Simulation summary

* Li$_{8}$Ti$_{9}$C$_{79}$ in Cmmm, orthorhombic: DFT (r2SCAN) B$_{0}$ 135 GPa
* Lu2TiO5 in Pnma: r2SCAN+U E$_{f}$ -3.73 eV per atom
* CuMnSiO$_{4}$ in Pnma, orthorhombic: r2SCAN+U B$_{0}$ 103 GPa
* Pt$_{3}$B$_{2}$ in R$\bar{3}$c, rhombohedral: DFT (r2SCAN) E$_{f}$ -0.25 eV per atom
* LuCuO$_{3}$ in P$\bar{1}$, triclinic: r2SCAN+U magnetization M 0.00 μB/atom
* Sc$_{2}$Nb$_{3}$Mn$_{9}$Al in Imma, orthorhombic: DFT-PBEsol E$_{f}$ -0.17 eV per atom
* SrTa$_{3}$O$_{6}$ in Immm, orthorhombic: r2SCANh magnetization M 0.00 μB/atom
* TiV5Ga2 in P-4m2: DFT-PBEsol magnetization M 0.00 μB/atom
* Ag$_{2}$Cu$_{4}$O$_{4}$(SeO$_{3}$) in P$\bar{1}$, triclinic: r2SCAN+rVV10 site magnetic moment (max.) 0.58 μ_B, saturation magnetic polarisation J$_{s}$ 0.00 T, energy of the lowest non-ferromagnetic order relative to the ferromagnetic state -54.5 meV per magnetic atom
* alpha-Al$_{2}$O$_{3}$: r2SCAN, at 300 K with vibrations r2SCAN volume at 300 K including vibrational effects 8.60 Å³ per atom; vs experimental value: volume = 8.47 Å³/atom (diffraction)
* Ge$_{2}$TaO$_{6}$ in P2$_{1}$/c, monoclinic: DFT (r2SCAN) density ρ 7.68 g/cm3, signed distance to the hull of all other phases (positive above) 139 meV/atom, atomisation energy per atom 5.76 eV per atom
* Mn$_{3}$AlAs$_{3}$ in C222$_{1}$, orthorhombic: r2SCAN+rVV10 mean atomic volume 20.8 Å³ per atom
* KBiS in P$\bar{3}$m1, trigonal: optB86b-vdW mean atomic volume 36.7 Å³ per atom
* InAlNbTe$_{5}$ in P$\bar{1}$, triclinic: r2SCAN+rVV10 (remark: the magnetic order is undecided) site magnetic moment (max.) 0.34 μ_B, saturation magnetic polarisation J$_{s}$ 0.02 T, magnitude of the spin polarisation P at the Fermi energy 25 %, energy of the lowest non-ferromagnetic order relative to the ferromagnetic state 0.0 meV per magnetic atom
* Bi$_{2}$InOsO$_{7}$ in Amm2, orthorhombic: DFT (r2SCAN) site magnetic moment (max.) 0.94 μ_B, saturation magnetic polarisation J$_{s}$ 0.00 T, energy of the lowest non-ferromagnetic order relative to the ferromagnetic state -154 meV per magnetic atom
* CoF3 in C2/c: UppASD on a fit to orders in HSE06 Néel temperature T$_{N}$ adopted in atomistic spin dynamics (ASD) 475 K, frequency at the top of the magnon spectrum at 300 K 11.5 THz, magnon linewidth at the top of the spin-wave spectrum (300 K) 1.7 THz
* Ti$_{5}$Ge in P2$_{1}$/m, monoclinic: DFT (r2SCAN) magnetization M 0.00 μB/atom
* Hf$_{3}$W$_{2}$Tc$_{4}$Zn in P4/mmm, tetragonal: a learned potential, at 300 K with vibrations, on a structure that the potential relaxed and DFT didn't vibrationally corrected equilibrium volume at 300 K (machine learning interatomic potential) 16.47 Å³ per atom
* CoInTeO$_{5}$ in P2$_{1}$/c, monoclinic: r2SCAN+U+rVV10 density ρ 5.90 g/cm3, signed distance to the hull of all other phases (positive above) 114 meV/atom
* SrLa$_{2}$MnO$_{6}$ in Cmcm, orthorhombic: r2SCAN+U magnetization M 0.00 μB/atom
* Ga$_{2}$ZrO$_{5}$ in C2/m, monoclinic: DFT (r2SCAN) magnetization M 0.00 μB/atom
* InAsSe$_{3}$ in R$\bar{3}$m, rhombohedral: r2SCAN+rVV10 E$_{f}$ -0.37 eV per atom
* Ag$_{2}$Fe$_{2}$ZrO$_{5}$ in P$\bar{1}$, triclinic: r2SCAN+U E$_{f}$ -1.91 eV per atom
* LaVF7 in P-1: r2SCAN+U+rVV10 density ρ 5.11 g/cm3, signed distance to the hull of all other phases (positive above) 8 meV/atom
* Tl$_{2}$MnF$_{6}$ in F$\bar{4}$3m, cubic: DFT (r2SCAN) magnetization M 0.00 μB/atom
* AlSi$_{5}$B$_{23}$ in Cm, monoclinic: r2SCAN+rVV10 modulus of rigidity 128 GPa, modulus of elasticity 307 GPa
* Cr3Rh5 in Amm2: DFT (r2SCAN) magnetization M 0.22 μB/atom
* MnCo$_{2}$B$_{4}$ in Immm, orthorhombic: r2SCAN with spin-orbit coupling in second variation orbital magnetic moment of the most magnetic atom (r2SCAN) -0.003 μ_B
* Y5GeSe5 in C2/m: r2SCAN+rVV10 magnetization M 0.00 μB/atom
* Sr$_{7}$Ga$_{4}$HfTa$_{4}$O$_{24}$ in P1, triclinic: DFT (r2SCAN) E$_{f}$ -3.03 eV per atom
* ZnFeAl$_{2}$Te$_{6}$ in P$\bar{1}$, triclinic: r2SCAN+rVV10 E$_{f}$ -0.35 eV per atom
* CsSrSb in P4/nmm, tetragonal: hybrid DFT (HSE06) computed smallest direct gap 2.06 eV